{"compound": "C2H8NO2P", "space_group": "P21/c", "method": "r²SCAN+D3(BJ)", "effective mass of electrons [m₀]": 0.88}
{"compound": "monoclinic AgCNS", "system": "-1.5% uniaxial deformation along [100]", "method": "hybrid DFT (HSE06)", "theoretical bandgap [eV]": 3.53, "experiment": "AgCNS (C2/c): band gap 3.4 eV (powder, nanostructure, diffuse reflectance)"}
{"compound": "VMoS3Se", "space_group": "P3m1", "method": "rVV10", "E_f [eV/atom]": -0.88}
{"compound": "Cr4GeC2As", "space_group": "P-6m2", "method": "hybrid DFT (HSE06)", "theoretical bandgap [eV]": 0.00}